First-principles data

## Al2C3Hf5 in R-3m, -3.6% uniaxial strain along [11-20]
PET-OMAD-S (machine-learned potential) results
mean atomic volume: 15.2 A^3/atom

## Co2EuGe2 in I4/mmm
PBE results
mean atomic volume: 16.7 A^3/atom

## TiMo3N4 in P2/m
PBE results
mean atomic volume: 10.0 A^3/atom

## BaO6SrZr2 in Amm2, +3% biaxial strain in the (010) plane
rigid-ion Morse (force field) results
remark: doubtful
mean atomic volume: 15.1 A^3/atom

## CrFe3O6 in R3
PBE results
mean atomic volume: 10.1 A^3/atom

## GeSb2Te4 (GST-124) in I-4m2
AM05 results
mean atomic volume: 30.9 A^3/atom

## Hf3O8Ti in P-4m2
CHGNet 0.3.0 (machine-learned potential) results
mean atomic volume: 11.1 A^3/atom

## MnO2 (manganese(IV) oxide) in P42nm, at 12 GPa
PBE results
mean atomic volume: 9.0 A^3/atom
experiment: MnO2 (P42/mnm) at ambient pressure: volume 9.25 Å³/atom (diffraction)

## O2SZn3 in Imm2, at 3 GPa
LDA results
mean atomic volume: 13.2 A^3/atom

## indium monoantimonide-IV in Cmcm, -0.8% uniaxial strain along [001]
MACE-MPA-0 (machine-learned potential) results
remark: doubtful: it relaxed to a cell whose proportions differ from the given one's by over 8%
mean atomic volume: 29.2 A^3/atom
experiment: unstrained InSb (F-43m): volume 34.12 Å³/atom (diffraction)

## FeLaMg4 in P-62m
PBE results
mean atomic volume: 23.3 A^3/atom

## GeSi3 in Cmcm, +4.5% uniaxial strain along [001]
PBEsol results
mean atomic volume: 21.3 A^3/atom